Simulation summary

Formula  Space group  Case  Method  Volume per atom [Å^3/atom]  measured
HfGeO4  I41/a  -1.2% uniaxial strain along [100]  DFT (PBEsol)  10.2  unstrained HfGeO4 (I41/a): volume 10.34 Å³/atom (diffraction)
AlCdIrTi  F-43m, No. 216  -  PET-OMat-S (machine-learned potential)  16.0  -
ScAl3Ir4  Im-3m  -  PET-OMAD-S (machine-learned potential)  14.0  -
Bi2SSe2  R-3m  -  DFT (LDA)  26.6  -
CuLiS  P6_3/mmc, No. 194  -  DFT (LDA)  13.8  -
AuBr2Cs2IRb2  Cmmm, No. 65  -  rMS-RPBEl  55.6  -
Si  Ia-3, No. 206  pressure: 6 GPa  r2SCAN0  17.1  Si (Ia-3) at ambient pressure: volume 18.26 Å³/atom (diffraction)
AlP  P42/mnm  -  BEEF-vdW  21.8  -
CuS2Sc  R-3m, No. 166  -  hybrid DFT (HSE06)  22.0  CuS2Sc (P3m1): volume 18.40 Å³/atom (diffraction)
Ba2PbSrTe4  P2/m, No. 10  -  DFT (PBEsol)  38.2  -
AgAuMg2Sr  Fmm2, No. 42  -  r2SCAN+SOC  24.1  -
S2Ti  P4_2/mnm, No. 136  pressure: 4 GPa  DFT (r2SCAN)  18.8  S2Ti (C2/m) at ambient pressure: volume 39.12 Å³/atom (diffraction)